compound; symmetry; case; method; result; measured
TlSe-type KInS2; -; Cd at the In position, sublattice concentration 1/8; HSE06 hybrid DFT; "calculated widest gap in the density of states around EF 3.185 eV; calculated energy gap between occupied and unoccupied states 0.000 eV"; -
ScVO4; C2/c; Hf substituting for Sc, 1 in 4; vdW-DF2; "calculated widest gap in the density of states around EF 2.185 eV; calculated energy gap between occupied and unoccupied states 0.000 eV"; undoped ScVO4 (I41/amd): optical gap = 3.49 eV (77 K, lowest band of the luminescence excitation spectrum)
beta-Lu2Si2O7; -; Ba at the Lu position, sublattice concentration 1/6; HSE06 hybrid DFT; "calculated widest gap in the density of states around EF 6.016 eV; calculated energy gap between occupied and unoccupied states 0.146 eV; net magnetic moment of the simulation cell (spin only) 1 Bohr magnetons; largest single-site spin moment (m_max) 0.259 Bohr magnetons"; undoped Lu2Si2O7 (C2/m): optical gap = 7.15 eV (10 K, exciton peak in synchrotron VUV luminescence excitation)
RuAgF6; P-31c; -; HSE06 hybrid DFT; "calculated widest gap in the density of states around EF 1.916 eV; calculated energy gap between occupied and unoccupied states 1.916 eV; largest single-site spin moment (m_max) 1.898 Bohr magnetons"; -